revPBE+D3(BJ) gives ordered GaAs$_{0.5}$Sb$_{0.5}$ (P3m1) a calculated energy gap of 0.00 eV. As measured, GaAs0.5Sb0.5 (alloy, F-43m) has a band gap of 0.81 eV.
optB88-vdW gives NiSi2 (Fm-3m) a volume per atom of 13.8 Å³/atom. As measured, it has a volume of 13.17 Å³/atom (diffraction).
HSE06@PBE gives 3R-GaSe a calculated min. direct gap of 1.704 eV. Experiment gives it a band gap of 2.01 eV (295 K, photoluminescence peak).
DFT-PBE gives the (010) surface of RbK5Cl6 (C2/m) (6.7 Å film) an electron affinity χ of 1.59 eV.